First-principles data

SrCuP (P63/mmc), Se substituting for P, 1 in 8
functional: DFT (LDA)
remark: doubtful
DOS near EF (about ±0.4 eV): 0.232 states/eV per atom

HgReO₃ (#221)
functional: WC
DOS near EF (about ±0.4 eV): 0.544 states/eV per atom

Y₂PtZn (#123), (110) slab, 7.5 Å film
functional: DFT-PBE
DOS near EF (about ±0.2 eV): 0.763 states/eV per atom

ordered Al₀.₅In₀.₅N (#115)
functional: DFT-PBEsol
ω_max(Γ) of the simulation cell: 648.1 cm⁻¹
excess enthalpy over a mechanical mixture of F4̄3m AlN and F4̄3m InN: 52.99 meV/atom

WHfO4 (Cmmm), Sc substituting for W, 1 in 4
functional: DFT-PBE
a-axis length: 6.819 Å
cell length b: 6.949 Å
unit cell dimension c: 3.105 Å
mean distance between the dopant and its 6 nearest neighbours: 2.145 Å
atomic volume change ΔΩ/Ω0: 0.697 %

Al₄As₃PO₁₆ (#82)
functional: DFT-PBE
formation energy: -2.09 eV/atom

BeCd₃S₂Se₂ (#156)
functional: PBE0@PBE
theoretical widest gap in the density of states around EF: 2.491 eV
theoretical HOMO-LUMO energy gap ΔEHL: 2.491 eV

MoSi₂C₃ (#156), In replacing Si (In_Si) (site 4 of 4), 25% In
functional: DFT-r2SCAN
DOS near EF (about ±0.4 eV): 0.344 states/eV per atom

AlIn7P6As2 (C2)
functional: DFT-PBE
mean separation ⟨d⟩ between indium and its 4 closest neighbors: 2.603 Å
mean separation ⟨d⟩ between aluminum and its 4 closest neighbors: 2.417 Å

ordered W₀.₅Mo₀.₅Te₂ (#51), nanosheet, 3 layers
functional: vdW-DF
ionisation energy: 4.80 eV

rhombohedral Bi (R-3m), (11-20) surface, 6.8 Å film
functional: DFT-PBEsol
surface energy σ: 0.49 J m⁻²
expt.: Bi (phase not stated): mean surface energy 0.55 J/m² (523 K, approximate value)

orthorhombic BaCl₂
functional: HSE06@PBE
theoretical band-gap energy: 6.36 eV

WTiSe₂Te₂ (#187), P replacing Se (P_Se), 25% P
functional: DFT-r2SCAN
DOS near EF (about ±0.4 eV): 0.567 states/eV per atom

body-centered tetragonal In, (001) slab, 9.1 Å film
functional: optB88-vdW
work function φ: 3.77 eV
expt.: In (I4/mmm): work function 4.12 eV

In₂GaAlO₆ (#187), neutral vacant In site (Va_In), 30-atom cell
functional: PBE+D3(BJ)
M_tot per cell: 3 μ_B
highest spin moment of any atom: 0.361 μ_B

HfSn2S4Se2, neutral Sn vacancy (next to 3 S and 3 Se) in a sheet, 27-atom cell
functional: DFT-HSE06
remark: doubtful
electron affinity (EA): 5.28 eV